HSE06@PBE predicts that ZnMgCl4 [No. 12] has a theoretical lowest direct bandgap of 5.913 eV.
PBE predicts that the Se_Sb defect (next to 4 In) in AlIn2AsSb2 [No. 44] (under -4.5% of biaxial strain in the (001) plane ({001} on the underlying tetragonal axes), 25% Se) has a length of lattice vector a of 4.270 angstrom, a b of 4.308 angstrom, a length of lattice vector c of 19.94 angstrom, an average of the 4 shortest interatomic distances from the doping site of 2.766 angstrom and a relative change in volume per atom of 0.585 %.
rev-vdW-DF2 gives the (001) surface of PtSn4 [Ccce] (6.4 Å film) a WF of 4.31 eV. As measured, PtSn4 (orthorhombic PtSn4, Ccce) has a work function of 4.7 eV (film, (010) face, photoemission secondary electron cut-off).
PBEsol predicts that the (010) Ga2GeSiO7 surface [No. 8] (12.4 Å film) has an EA of 4.93 eV.
PBEsol predicts that the (110) NiPtSi2 surface [No. 99] (4.6 Å film) has a specific surface energy of 0.97 J/m2.
rev-vdW-DF2 predicts that the (010) PdPtSi2 surface [No. 11] (5.3 Å film) (remark: doubtful: it includes the strain energy of another functional's geometry) has a specific surface energy of 1.72 J/m2.
PBE predicts that the (10-10) C14 Laves phase Au2K surface (15.0 Å film) (remark: doubtful) has a density of states N(E) averaged over approximately EF ± 0.2 eV of 0.262 states/eV per atom.
LDA predicts that a film with its surfaces parallel to the (110) planes of AlGaTaSc (about 7 Å thick (on the ordered crystal's own axes), with In for the outermost Al) has a WF of 4.36 eV.
PBEsol gives the Sn_Pb^{×} defect (12-fold site) in TiSnPb2O6 [No. 99] (30-atom cell) a mean outward displacement of first-shell atoms from the defect site of -0.009 angstrom and a maximum host-atom displacement of 0.057 angstrom.
r2SCAN+D3(BJ) predicts that W3NbSe2S6 [No. 6] has a ΔHf of -0.82 eV per atom.
LDA gives a 2D sheet of YCI [No. 12] (1 layer) (remark: doubtful: it includes the strain energy of another functional's geometry) a ΔHf of -1.07 eV per atom.
rVV10 predicts that a sheet of NiGaS2Br2 [Pmm2] (2 layers) (remark: doubtful) has a WF of 5.79 eV.
PBE gives the (001) surface of Ta2NbC3 [Immm] (19.0 Å film) a mean nearest-neighbour (NN) spacing of 2.202 angstrom, a slab thickness between the outermost nuclei of 17.47 angstrom and a smallest interatomic separation of 2.095 angstrom.
PBEsol predicts that a film with its surfaces parallel to the (100) planes of manganese phosphide (MnP) (about 8 Å thick, with Te for the outermost P) has a net spin moment of 1.12 μB/atom.
PBE predicts that the (11-20) rhombohedral sodium niobate surface [No. 161] (8.2 Å film) has an EA of 4.32 eV.
PBEsol gives Al4ZnMgO8 [No. 216] (remark: doubtful) a directionally averaged hole effective mass (harmonic mean) of 1.055 m_0.
PBEsol gives Bi3ScO4Se2 [No. 38] a V/N of 17.4 A^3/atom.
HSE06@PBE predicts that a 2D sheet of gallium selenide (GaSe) (under -0.8% of biaxial strain in its plane) has an EA of 3.08 eV.
PBE predicts that the Mn_Zn defect in ZnCd2S3 [No. 156] (1 in 4) has a theoretical largest gap near EF of 0.947 eV and a theoretical energy gap between occupied and unoccupied states of 0.947 eV.
HSE06@PBE predicts that the (100) CaSrNa5P3 surface [No. 119] (9.9 Å film) (remark: doubtful: the step to a band edge, which was taken from another method's bands, may not hold here) has a theoretical energy band gap of 0.61 eV.
HSE06 predicts that the (11-20) ZrSiC2 surface [No. 160] (8.2 Å film) has an EA of 2.62 eV.
revPBE predicts that the As_Ge defect in zincblende SiGe (1 in 16) (remark: doubtful) has a total spin moment ms of the cell of 0.282 μ_B and a largest atomic spin magnetic moment of 0.019 μ_B.
HSE06@PBE gives the (11-20) MgKAs surface [No. 186] (6.7 Å film) a theoretical lowest direct bandgap of 1.346 eV.
LDA gives a 2D sheet of antimony selenide (Sb2Se3) [No. 62] (1 layer) a theoretical lowest direct bandgap of 0.793 eV. When bulk Sb2Se3 (orthorhombic, Pnma) is measured, the smallest direct gap is 1.17 eV (298 K).